DFT results

r2SCAN predicts that Pt has a bulk modulus K of 274 GPa. Measurements on it find a bulk modulus of 277 GPa (fcc). rVV10 predicts that trigonal Ge2SbInS5 in P3m1, no. 156 has a bulk modulus K of 42 GPa. MACE-MPA-0 (machine-learned potential) predicts that tetragonal ZrNb5CN5 in P4mm, no. 99 has a bulk modulus K of 292 GPa. PBEsol gives Hg2STe in P-4m2 a bulk modulus K of 49 GPa. SevenNet-l3i5 (machine-learned potential) gives orthorhombic ScPb2TaO6 in Amm2, no. 38 a bulk modulus K of 100 GPa. MACE-MPA-0 (machine-learned potential) predicts that NbTiGe2Si2 in F222 has a bulk modulus K of 172 GPa. PET-OMAD-S (machine-learned potential) gives orthorhombic Ga4NAs2Sb in Pmm2, no. 25 a bulk modulus K of 75 GPa. SevenNet-0+D3(BJ) (machine-learned potential) gives HfZrGe2O8 in I-4 a bulk modulus K of 221 GPa. PET-OMAD-S (machine-learned potential) gives cubic perovskite CaSnO3 in Pm-3m, no. 221 a bulk modulus K of 157 GPa. Experimentally, CaSnO3 (Pnma) has a bulk modulus of 163 GPa (high-pressure diffraction). SevenNet-l3i5 (machine-learned potential) predicts that Zr6BiSb in P-6m2 has a bulk modulus K of 104 GPa. PET-OMAD-S (machine-learned potential) predicts that InB2AlN4 in P3m1 has a bulk modulus K of 219 GPa. PBEsol gives monoclinic Sr3Si2P4 in C2/c, no. 15 a bulk modulus K of 52 GPa.